DFT results

[vdW-DF-C09] RbGeF2Cl (space group P21/m), (010) surface, 12.0 Å film: ionization potential (IP) = 5.80 eV
[SCAN+rVV10] MgMnCr4Se8 (space group I-4m2, #119), Cd_Cr center, substituted fraction x = 1/8: total spin moment m_s of the cell = 30 μ_B, maximum site-projected spin moment = 4.317 μ_B
[DFT (LDA)] CaMgAl4 (space group F-43m, #216), neutral V_Al center, 48 atoms per supercell, pure elements as reference (remark: doubtful: it includes the strain energy of another functional's geometry): E_f = 0.86 eV
[HSE06+D3(BJ)] SnZnTe2 (space group P6_3mc, #186), two-dimensional (2D) nanosheet, 1L nanosheet: calculated VBM–CBM gap = 1.57 eV
[DFT (PBEsol)] Sc4CS3 (space group I4/mmm), (100) surface, 7.6 Å film: average DOS within approximately ±0.2 eV of the Fermi level = 0.367 states/eV per atom
[DFT (r2SCAN)] Ca3SnF2 (space group Cmcm, #63), neutral V_F center, 24 atoms per supercell, pure elements as reference: E_f = 6.71 eV
[DFT (r2SCAN)] W2MoGe3Si3 (space group Cm, #8), neutral V_Ge center (next to 2 Ge, 2 Mo, 3 Si and 3 W), 27 atoms per supercell, pure elements as reference: E_f = 1.80 eV
[hybrid DFT (HSE06)] CuInTe2 (space group Pmn2_1, #31), (100) face, film 6.6 angstroms in thickness: calculated lowest direct bandgap = 1.176 eV [expt.: bulk CuInTe2 (I-42d): band gap = 1.06 eV]
[DFT (LDA)] MgNiSi (space group P4/nmm, #129), Cu_Ni center, substituted fraction x = 1/8: average DOS within approximately ±0.4 eV of the Fermi level = 0.475 states/eV per atom
[hybrid DFT (HSE06)] RuSnSe (space group P2_1/c, #14), (010) face, film 9.4 angstroms in thickness: average DOS within approximately ±0.2 eV of the Fermi level = 0.382 states/eV per atom
[TM] Pb3Nb2O8 (space group R-3m, #166): E_f = -2.00 eV atom⁻¹
[DFT (LDA)] Co3Pd5Ni2 (space group P3m1, #156), Ag_Ni center (site 1 of 2), 16.7% Ag doping: average DOS within approximately ±0.4 eV of the Fermi level = 1.264 states/eV per atom, near-E_F spin polarization = -55.13 %, total spin moment m_s of the cell = 23.78 μ_B, maximum site-projected spin moment = 1.935 μ_B
[DFT (PBEsol)] PtPdCu6 (space group P4/mmm), neutral Pd-on-Pt antisite, 32-atom cell: average DOS within approximately ±0.4 eV of the Fermi level = 0.424 states/eV per atom
[r2SCAN-L] In2Ga4TeS3Se2 (space group Cm, #8): m_h* (harmonic average over directions) = 0.883 m0
[DFT (r2SCAN)] fergusonite GdNbO4, (110) face, film 9.6 angstroms in thickness: maximum site-projected spin moment = 6.930 μ_B
[DFT (r2SCAN)] Hf2Ti3VN6 (space group Pm, #6), O_N center (next to 2 Hf, 2 Ti and 2 V), substituted fraction x = 1/12: near-E_F spin polarization = 2.93 %